Simulation summary

Within DFT (r2SCAN), Ti6Hg3N4 [P63/mmc] is found to have a volume of 13 Å³/atom. As measured, Mo3Zn2O8 (P63mc) has a volume of 11.06 Å³/atom (293 K, diffraction). Mo3Zn2O8 [P63mc] was studied in r2SCAN+U+rVV10, where its volume equals 11 Å³/atom. Within DFT (r2SCAN), Ba8O15 [P4/nmm] is found to have a volume of 17 Å³/atom. Within r2SCANh, SnZn7Ge8O24 [Pm] is found to have a volume of 9 Å³/atom. As measured, CuP2O6 (C2/c) has a volume of 11.86 Å³/atom (diffraction). Within hybrid DFT (HSE06), CuP2O6 [P2/c] is found to have a volume of 13 Å³/atom. Within DFT (r2SCAN), NbBiK2O6 [Pmc21] is found to have a volume of 14 Å³/atom. Within r2SCAN+rVV10, Na2RbAs [Pmmn] is found to have a volume of 31 Å³/atom. TlGaO2(OH)2 [Pmn21] was studied in HSE06+D3, where its volume equals 9 Å³/atom. Within DFT-PBEsol, ZrSc2CsTe2 [P4/mmm] is found to have a volume of 28 Å³/atom. Experimentally, V2O5 (C2/m) has a volume of 12.42 Å³/atom (diffraction). Within r2SCAN+U, V2O5 [C2/m] is found to have a volume of 13 Å³/atom. Ga2Mo3B4 [Immm] was studied in DFT (r2SCAN), where its volume equals 11 Å³/atom. Within r2SCANh, Sr4Ag6HgCd(AsO4)6 [P1] is found to have a volume of 15 Å³/atom.